Computed values

As measured, INa (Fm-3m) has a = 6.473 Å (fcc, 298 K). INa [Fm-3m, No. 225] was studied in r2SCAN, where its lattice parameter along the a axis equals 6.476 Å.

Al4W [Cm, No. 8] was studied in HSEsol, where its cell volume per atom equals 16 Å3/atom.

As measured, EuTe (Fm-3m) has a zone-centre TO phonon of 111.7 cm⁻¹ (2 K, IR measurements). rock-salt EuTe [Fm-3m] was studied in PBE, where its zone-centre transverse optical phonon frequency equals 109 1/cm.

As measured, B3NO10Pb3 (Pnma) has a volume of 13.46 Å³/atom (293 K, diffraction). Within HSEsol, B3NO10Pb3 [Pnma, No. 62] is found to have a cell volume per atom of 13 Å3/atom.

CeNiC2 [Amm2] was studied in LAK, where its cell volume per atom equals 14 Å3/atom.

Zn4Si2O7(OH)2·H2O [Imm2, No. 44] was studied in revPBE, where its elastic constant C33 equals 109 GPa, its elastic constant C44 equals 17.5 GPa and its elastic constant C66 equals 24.2 GPa.

As measured, NiS (R3m) has a formation enthalpy of -82 kJ/mol (millerite, 298.15 K). Within rVV10, millerite (NiS) [R3m] is found to have a heat of formation of -0.4 eV per atom.

In experiments on NaNbO3 (Pbcm), a = 3.898 Å (perovskite, on the paper's own axes). P-phase NaNbO3 [Pbcm] was studied in B3LYP, where its lattice parameter along the a axis equals 5.544 Å, its b-axis lattice constant equals 5.630 Å and its unit-cell parameter c equals 15.535 Å.

Within vdW-DF-cx, 1T-Se2Zr [P-3m1, No. 164] (remark: without LO-TO splitting) is found to have a highest Γ-point phonon frequency of 248 1/cm.

AsCNb2 MAX phase was studied in BLYP (remark: the same as without the splitting, since it is a metal in BLYP), where its NAC-corrected ω_max at Γ equals 553 1/cm.

As measured, Ba2YbTaO6 (Fm-3m) has a = 8.39 Å (diffraction). Ba2YbTaO6 [Fm-3m] was studied in B3LYP, where its lattice parameter along the a axis equals 8.475 Å.

Within vdW-DF2, rhombohedral perovskite AlO3Pr (remark: 4f levels left out) is found to have a theoretical VBM–CBM gap of 4.1 eV.